Computed values

DFT-r2SCAN run on Ti3Fe3C (space group Fd-3m, no. 227) finished: site magnetic moment (max.) = 2.53 μ_B, volume magnetization μ0M = 0.59 T, magnitude of the spin polarisation of the Fermi-level density of states = 22 %, energy of the lowest non-ferromagnetic order relative to the ferromagnetic state = 202 meV per magnetic atom
r2SCAN+U run on FeAsO4 (space group P-42_1m, no. 113) finished: site magnetic moment (max.) = 3.98 μ_B, volume magnetization μ0M = 0.00 T, energy of the lowest non-ferromagnetic order relative to the ferromagnetic state = -72 meV per magnetic atom [experiment: FeAsO4 (P21/c): ordered moment 4.01 μB (for Fe, 4.2 K, time-of-flight neutron powder diffraction)]
DFT-PBE run on CsCr3S5 (space group C2/m, no. 12) finished: site magnetic moment (max.) = 2.74 μ_B, volume magnetization μ0M = 0.19 T, energy of the lowest non-ferromagnetic order relative to the ferromagnetic state = -16 meV per magnetic atom
r2SCAN+U run on Rb2CoPdF6 (space group P4/mmm, no. 123) finished: site magnetic moment (max.) = 2.59 μ_B, volume magnetization μ0M = 0.00 T, energy of the lowest non-ferromagnetic order relative to the ferromagnetic state = -174 meV per magnetic atom
DFT-PBE run on wurtzite MnSe finished: site magnetic moment (max.) = 4.03 μ_B, volume magnetization μ0M = 0.00 T, energy of the lowest non-ferromagnetic order relative to the ferromagnetic state = -220 meV per magnetic atom
DFT-r2SCAN run on GdAl2Si2C4 (space group P-3m1, no. 164) finished: site magnetic moment (max.) = 7.00 μ_B, volume magnetization μ0M = 0.00 T, magnitude of the spin polarisation of the Fermi-level density of states = 0.0 %, energy of the lowest non-ferromagnetic order relative to the ferromagnetic state = -6 meV per magnetic atom
r2SCAN+U run on CaYMn2O6 (space group Pmc2_1, no. 26) finished: site magnetic moment (max.) = 3.10 μ_B, volume magnetization μ0M = 0.75 T, magnitude of the spin polarisation of the Fermi-level density of states = 100 %, energy of the lowest non-ferromagnetic order relative to the ferromagnetic state = 24 meV per magnetic atom
DFT-r2SCAN run on Ba2Mn2SnAs4 (space group P-4m2, no. 115) finished: site magnetic moment (max.) = 3.93 μ_B, volume magnetization μ0M = 0.00 T, energy of the lowest non-ferromagnetic order relative to the ferromagnetic state = -446 meV per magnetic atom
DFT-HSE06 run on MnRuO4 (space group I41md) finished: site magnetic moment (max.) = 2.60 μ_B, volume magnetization μ0M = 0.00 T
DFT-r2SCAN run on CsMn2(PO4)2 (space group I-4, no. 82) (remark: the magnetic order is undecided) finished: site magnetic moment (max.) = 3.72 μ_B, volume magnetization μ0M = 0.45 T
DFT-r2SCAN run on SrLaCuO4 (space group I4mm) finished: site magnetic moment (max.) = 0.77 μ_B, volume magnetization μ0M = 0.00 T, energy of the lowest non-ferromagnetic order relative to the ferromagnetic state = -153 meV per magnetic atom
r2SCAN+U run on Ba3VO5 (space group I4/mcm, no. 140) (remark: the magnetic order is undecided) finished: site magnetic moment (max.) = 0.71 μ_B, volume magnetization μ0M = 0.00 T, energy of the lowest non-ferromagnetic order relative to the ferromagnetic state = 0.0 meV per magnetic atom